Simulation summary

r²SCAN+D4 gives Li2ZrSiO5 (No. 129) a volume per atom of 11 Å^3/atom.
DFT (r2SCAN) gives Th2Mo3Si4 (No. 14) a volume per atom of 18 Å^3/atom.
DFT (PBE) gives Ca2Co15Ni2 (R-3m) a volume per atom of 13 Å^3/atom.
DFT (r2SCAN) gives CaYAlO4 (Cmcm) a volume per atom of 11 Å^3/atom.
r²SCAN+D4 gives NH4Se2Cl3 (No. 2) a volume per atom of 18 Å^3/atom.
r²SCAN+rVV10 gives SrEuZr2O6 (No. 155) a volume per atom of 14 Å^3/atom.
DFT (r2SCAN) gives SrMg3Pd2 (P6/mmm) a volume per atom of 22 Å^3/atom.
DFT (r2SCAN) gives KCrF6 (No. 148) a volume per atom of 14 Å^3/atom.
DFT (PBE) gives NiAs-type titanium monosulfide (no spin) a volume per atom of 15 Å^3/atom. Experiment gives TiS (P63/mmc) a volume of 15.18 Å³/atom (diffraction).
DFT (PBE) gives EuCo2Ga3 (Cmcm) a volume per atom of 17 Å^3/atom. In experiments on it, the volume is 16.84 Å³/atom (diffraction).
DFT (r2SCAN) gives CaSbO2Cl (No. 63) a volume per atom of 17 Å^3/atom.
DFT (r2SCAN) predicts that Lu2Te4O11 (C2/c) has a volume per atom of 14 Å^3/atom. In experiments on Lu2Te4O11 (C2/c), the volume is 13.98 Å³/atom (293 K, diffraction).
DFT (r2SCAN) predicts that K2Pd2Sn (No. 164) has a volume per atom of 37 Å^3/atom.
DFT (r2SCAN) gives Be4MnSe5 (I-4) a volume per atom of 19 Å^3/atom.
r²SCAN+rVV10 gives SrMgSnTe4 (No. 23) a volume per atom of 35 Å^3/atom.
DFT (PBE) gives Tm3Pd3AlGe2 (P-62m) a volume per atom of 19 Å^3/atom.
r²SCAN+D4 predicts that thiocyanogen (No. 15) has a volume per atom of 18 Å^3/atom.
DFT (r2SCAN) predicts that Ta2Co2NiSi (No. 12) has a volume per atom of 13 Å^3/atom.
r²SCAN+rVV10 gives Rb2AgNbSe4 (No. 70) a volume per atom of 32 Å^3/atom. Experiment gives it a volume of 32.20 Å³/atom (diffraction).
DFT (r2SCAN) gives LaRu3Ga2 (No. 191) a volume per atom of 18 Å^3/atom.
r²SCAN+U predicts that manganese dioxide (No. 84) has a volume per atom of 14 Å^3/atom. In the lab, MnO2 (P42/mnm) shows a volume of 9.26 Å³/atom (diffraction).
DFT (PBE) gives CsTaN2 (No. 62) a volume per atom of 22 Å^3/atom.
r²SCAN+rVV10 gives Ba2Cu5O6Br2 (No. 44) a volume per atom of 19 Å^3/atom.
DFT (r2SCAN) gives NiNb3N2 (P-6m2) a volume per atom of 12 Å^3/atom.